Simulation summary

Calculations on the (11-20) surface of IrSr6Ba8 (#148) (11.4 Å film) with hybrid DFT (HSE06) (remark: doubtful: it includes the strain energy of another functional's geometry) yield a surface energy σ of 0.33 J/m². Calculations on the (110) surface of RuW4V5 (#123) (8.6 Å film) with r2SCAN+D3(BJ)-ATM yield a density of states within about 0.2 eV of the Fermi energy of 0.801 states/eV per atom. With SG4, we obtain for Ag substituting for Au (14-fold site) in Ca3ScAu4 (P4/mmm) (1 in 16) (remark: doubtful: it includes the strain energy of another functional's geometry) a substitution energy E_sub of 0.87 eV. With vdW-DF2, we obtain for a Rh_Ru^0 center in RhRuBa2Ge2 (#115) (24-atom cell) a density of states within about 0.4 eV of the Fermi energy of 0.597 states/eV per atom. With rev-vdW-DF2, we obtain for MoTe2 (#11) an average volume per atom of 25.8 Å³ per atom. Experimentally, MoTe2 (P63/mmc) has a volume of 24.96 Å³/atom (diffraction). With DFT (LDA), we obtain for a neutral W vacancy (site 2 of 2) in W2Mo3AlN6 (P3m1) (48-atom cell) a density of states within about 0.4 eV of the Fermi energy of 0.526 states/eV per atom. With r2SCAN+D3(BJ), we obtain for a V_C^0 center (site 3 of 3) in Zr2Hf6C3N5 (#8) (48-atom cell) a density of states within about 0.4 eV of the Fermi energy of 0.258 states/eV per atom. With HSEsol, we obtain for Pd2Mo (#139) a density of states within about 0.4 eV of the Fermi energy of 0.578 states/eV per atom. With r2SCAN+SOC, we obtain for the (101) surface of V8Sn (I4/mmm) (8.6 Å film) (remark: doubtful: it includes the strain energy of another functional's geometry) a surface energy σ of 2.35 J/m². Calculations on Pt substituting for Rh in BaRhSbO6 (P312) (1 in 6) with PET-OMat-S (machine-learned potential) yield a substitution energy E_sub of 0.49 eV. With WC, we obtain for a neutral Fe-on-Ti antisite in TiFe4In (F-43m) (24-atom cell) (remark: doubtful) a density of states within about 0.4 eV of the Fermi energy of 0.832 states/eV per atom, a spin polarization P close to the Fermi level of -5.06 %, a total magnetic moment per cell of 30.51 μ_B and a maximum local spin moment of 2.767 μ_B. Calculations on the (10-10) surface of Ag6CaSr2 (#191) (14.1 Å film) with DFT-PBEsol yield a density of states within about 0.2 eV of the Fermi energy of 0.367 states/eV per atom. With DFT (r2SCAN), we obtain for N substituting for O (site 2 of 2) in Mg2WMoO6 (R3) (1 in 24) a density of states within about 0.4 eV of the Fermi energy of 0.194 states/eV per atom, a spin polarization P close to the Fermi level of -76.97 %, a total magnetic moment per cell of 9 μ_B and a maximum local spin moment of 1.733 μ_B. Calculations on Cs2NiBrCl5 (I4mm) with EV93 yield an optical transition energy (median) of 3.613 eV. With DFT-PBEsol, we obtain for AgPtRu2 (#160) a density of states within about 0.2 eV of the Fermi energy of 0.866 states/eV per atom, an avg. Fermi velocity v_F of 4.764 10⁵ m/s, a G_H of 105.1 GPa, a VRH Young's modulus of 275.4 GPa, a second-order elastic constant C11 of 483.2 GPa and a second-order elastic constant C12 of 174.9 GPa. Calculations on Al2GaCuRh2Hf3 (#8) with DFT (r2SCAN) yield a density of states within about 0.4 eV of the Fermi energy of 0.331 states/eV per atom. Calculations on the (110) surface of Ti3TaRu4 (P4/mmm) (8.7 Å film) with DFT-PBEsol yield a surface energy σ of 2.70 J/m². Calculations on the (0001) surface of Ni2RhSc4 (#166) (7.2 Å film) with hybrid DFT (HSE06) yield a calculated E_g of 0.00 eV. With HSE06+D3(BJ), we obtain for a Sb_Se center (site 4 of 5) in Pt3HfSe5Te3 (#156) (1 in 15) a substitution energy E_sub of -0.02 eV. With hybrid DFT (HSE06), we obtain for SnAu2Ba2 (#71) a density of states within about 0.2 eV of the Fermi energy of 0.245 states/eV per atom. With LDA (VWN), we obtain for a (001) surface slab of Ni3Pt4Ta2 (about 8 Å thick (on the ordered crystal's own axes)) a density of states within about 0.2 eV of the Fermi energy of 0.976 states/eV per atom. With hybrid DFT (HSE06), we obtain for the (100) surface of BaCaZn (I4mm) (13.5 Å film) a WF of 2.70 eV. With DFT-PBEsol, we obtain for a (100) film of SrCuZnGe2 (about 9 Å thick (on the ordered crystal's own axes), with Ag for the outermost Zn) a WF of 3.84 eV. Calculations on the (001) surface of gamma-TaNO (19.2 Å film) with DFT (r2SCAN) yield a surface energy σ of 1.23 J/m².